DFT results

matlockite-type BiOCl
functional: r2SCAN+rVV10
remark: the highest polar mode's
TO phonon frequency at Γ: 487 cm^-1

Eu (space group Im-3m)
functional: HSEsol
θ_D: 123 K
experiment: Eu (bcc, Im-3m): Debye temperature 127 K (0 K)

Fe2P-type Pt2Ge (space group P-62m)
functional: HSEsol
cell parameter a: 6.643 Å
cell parameter along the c axis: 3.517 Å
experiment: a = 6.68, c = 3.53 Å (Fe2P type)

chalcopyrite AgAlS2
functional: DFT-PBEsol
mean atomic volume: 20.7 Å³/atom
experiment: volume 20.80 Å³/atom (diffraction)

erbium aluminum garnet (Er3Al5O12)
functional: B3LYP
remark: 4f levels left out
theoretical minimum direct band gap: 6.78 eV

K3B6O10Br (space group R3m)
functional: r2SCAN+D3
cell parameter a: 10.088 Å
cell parameter along the c axis: 8.779 Å
experiment: a = 10.115, c = 8.859 Å (single crystal)

monoclinic Cu2SnS3
functional: DFT (r2SCAN)
energy required to separate the solid into free neutral atoms: 3.72 eV per atom

orthorhombic perovskite SmFeO3, cell and ions relaxed in r2SCAN+U
functional: LC-ωPBE
remark: 4f levels left out
theoretical minimum direct band gap: 8.88 eV
experiment: optical gap 2.06 eV

rutile-type FeF2
functional: r2SCAN+D4
mean atomic volume: 11.9 Å³/atom
experiment: volume 12.16 Å³/atom (diffraction)

Fe3Al2Si3O12 (space group Ia-3d)
functional: DFT (r2SCAN)
energy required to separate the solid into free neutral atoms: 6.02 eV per atom

wolframite-type MnMoO4
functional: PBE+U
heat of formation: -2.06 eV per atom
experiment: MnMoO4 (C2/m): formation enthalpy -284.8 kcal/mol (298 K, solution calorimetry)

orthorhombic SiS2 (space group Ibam)
functional: DFT-PBE
mean atomic volume: 33.1 Å³/atom
experiment: volume 24.96 Å³/atom (diffraction)

RuO2 (space group Pa-3)
functional: hybrid DFT (HSE06)
remark: in its own antiferromagnetic order
magnetization M: 0.00 Bohr magnetons per atom

ZrS3 (space group P21/m)
functional: HSEsol
remark: the highest of several in any direction
ω_LO(Γ): 558 cm^-1

rock-salt RbF (space group Fm-3m)
functional: BLYP
cell parameter a: 5.805 Å
experiment: a = 5.63 Å (NaCl structure, x-ray diffraction)

bixbyite-type Tm2S3
functional: hybrid DFT (HSE06)
cell parameter a: 12.499 Å
experiment: a = 12.489 Å (diffraction)

L12 NbRh3
functional: revPBE+D3
incompressibility: 284 GPa

α-Tl
functional: DFT-PBE
cell parameter a: 3.587 Å
cell parameter along the c axis: 5.633 Å
experiment: a = 3.456, c = 5.524 Å (α, hcp)

half-Heusler ZrCoSb
functional: BEEF-vdW
mean atomic volume: 19.1 Å³/atom

BaMnF4 (space group Cmc21)
functional: r2SCAN0
heat of formation: -3.73 eV per atom

low-temperature argyrodite Ag8SnSe6
functional: rev-vdW-DF2
remark: it relaxed far from the starting structure
cell parameter a: 8.060 Å
b-axis length: 7.782 Å
cell parameter along the c axis: 11.001 Å
experiment: a = 7.917, b = 7.822, c = 11.045 Å (diffraction, on the paper's own axes)

rhombohedral Bi2Te3
functional: OFR2
incompressibility: 22 GPa
experiment: bulk modulus 28.1 GPa (powder, equation-of-state fit below 3.2 GPa)

KEuGeS4 (space group P21)
functional: DFT-PBE
cell parameter a: 6.728 Å
b-axis length: 6.756 Å
cell parameter along the c axis: 8.796 Å
unit cell parameter beta: 107.14 deg

hcp Er
functional: r2SCAN0
remark: 4f moments left out
local spin moment on Er: 0.42 Bohr magnetons
experiment: ordered moment 9 μB (hcp, for Er, neutron diffraction)